{"compound": "Al1 Ga1 In1 O6 Sc1", "space_group": "R3", "method": "SevenNet-0 (machine-learned potential)", "average volume per atom [Å³ per atom]": 10.8}
{"compound": "anti-CdI2-type Ag2F", "method": "SevenNet-l3i5 (machine-learned potential)", "average volume per atom [Å³ per atom]": 15.6, "experiment": "volume 14.56 Å³/atom (diffraction)"}
{"compound": "Al3 In1 N4", "space_group": "Cm", "method": "GGA-PBEsol", "average volume per atom [Å³ per atom]": 11.6}
{"compound": "TiAl2", "space_group": "Cmmm", "method": "EAM (force field)", "average volume per atom [Å³ per atom]": 16.6, "experiment": "volume 16.09 Å³/atom (diffraction)"}
{"compound": "Co1 Pd1", "space_group": "P-6m2", "method": "MEAM (force field)", "average volume per atom [Å³ per atom]": 13.2}
{"compound": "Mg4Cd2P2I5Cl", "space_group": "I4/mmm", "method": "GGA-PBE", "average volume per atom [Å³ per atom]": 27.9}
{"compound": "TiGe2O6", "space_group": "C2", "method": "GGA-PBEsol", "average volume per atom [Å³ per atom]": 15.2}
{"compound": "O3 Sr1 Zr1", "space_group": "Pnma", "method": "rigid-ion Morse (force field)", "average volume per atom [Å³ per atom]": 14.0, "experiment": "volume 13.79 Å³/atom (diffraction)"}
{"compound": "Hf1 S1 Se1", "space_group": "P3m1", "method": "MACE-MPA-0+D3(BJ) (machine-learned potential)", "average volume per atom [Å³ per atom]": 22.7}
{"compound": "Al2 As1 Bi1", "space_group": "P3m1", "method": "GGA-PBEsol", "average volume per atom [Å³ per atom]": 27.1}
{"compound": "Ru2 Ta1 Ti1", "space_group": "P4/mmm", "method": "GGA-PBEsol", "average volume per atom [Å³ per atom]": 14.8}
{"compound": "K2 S3", "space_group": "Cmc21", "method": "r2SCAN+D3(BJ)", "average volume per atom [Å³ per atom]": 26.3, "experiment": "volume 27.08 Å³/atom (diffraction)"}
{"compound": "Ge2 S5 Sb1 Sc1", "space_group": "P3m1", "method": "r2SCAN+rVV10", "average volume per atom [Å³ per atom]": 21.2}
{"compound": "Li3 Se1 Te2 Tl1", "space_group": "P4/mmm", "method": "revPBE", "average volume per atom [Å³ per atom]": 30.6}
{"compound": "Ba2 C1 Li2 S1", "space_group": "P-6m2", "method": "PET-MAD-S 1.6 (machine-learned potential)", "average volume per atom [Å³ per atom]": 21.8}
{"compound": "InGaSe2", "space_group": "P-3m1", "method": "PBE+D3(BJ)", "average volume per atom [Å³ per atom]": 26.9}
{"compound": "C40 VSi2", "space_group": "P6222", "method": "PET-OMat-S (machine-learned potential)", "average volume per atom [Å³ per atom]": 12.8, "experiment": "volume 12.82 Å³/atom (diffraction)"}
{"compound": "Ag1 Br5 Cl1 Cs2 In1", "space_group": "I4mm", "method": "GGA-PBEsol", "average volume per atom [Å³ per atom]": 31.7}
{"compound": "Cr1 O6 W1", "space_group": "Imma", "method": "GGA-PBEsol", "average volume per atom [Å³ per atom]": 14.2}
{"compound": "Ge2 Si3", "space_group": "C2/m", "method": "PET-OMAD-S (machine-learned potential)", "average volume per atom [Å³ per atom]": 21.0}
{"compound": "zinc-blende AlP", "space_group": "F-43m", "method": "rev-vdW-DF2", "average volume per atom [Å³ per atom]": 20.8}
{"compound": "Al2 In1 N4 Sc1", "space_group": "Cm", "method": "PET-OMat-S (machine-learned potential)", "average volume per atom [Å³ per atom]": 10.5}
{"compound": "LuFeAlO4", "space_group": "Cm", "method": "GGA-PBE", "average volume per atom [Å³ per atom]": 11.8}
{"compound": "Ge1 Mg2 O6 Si1", "space_group": "R3", "method": "rigid-ion Morse (force field)", "average volume per atom [Å³ per atom]": 9.6}
{"compound": "Cd3 Se2 Te2 Zn1", "space_group": "Cmm2", "method": "PBEsol+D3", "average volume per atom [Å³ per atom]": 28.4}
{"compound": "Ru5Pt", "space_group": "Pmmn", "method": "SevenNet-0 (machine-learned potential)", "average volume per atom [Å³ per atom]": 14.3}
{"compound": "t-HfO2", "method": "GGA-PBE", "average volume per atom [Å³ per atom]": 11.4, "experiment": "HfO2 (P21/c): volume 11.53 Å³/atom (diffraction)"}
{"compound": "Ge1 Hf2 Ni2 Si1", "space_group": "P-4m2", "method": "MACE-MPA-0 (machine-learned potential)", "average volume per atom [Å³ per atom]": 16.4}
{"compound": "K1 S2 Ti1", "space_group": "R-3m", "method": "SevenNet-l3i5 (machine-learned potential)", "average volume per atom [Å³ per atom]": 21.2}
{"compound": "C1 Ge1 O2 Si1", "space_group": "C2221", "method": "PBE+D3(BJ)", "average volume per atom [Å³ per atom]": 11.4}
{"compound": "stishovite (SiO2)", "space_group": "P42/mnm", "method": "MACE-MPA-0+D3(BJ) (machine-learned potential)", "average volume per atom [Å³ per atom]": 8.0, "experiment": "volume 7.77 Å³/atom (diffraction)"}
{"compound": "Ni2 Sc1 Si2", "space_group": "I4/mmm", "method": "PET-OMat-S (machine-learned potential)", "average volume per atom [Å³ per atom]": 13.9}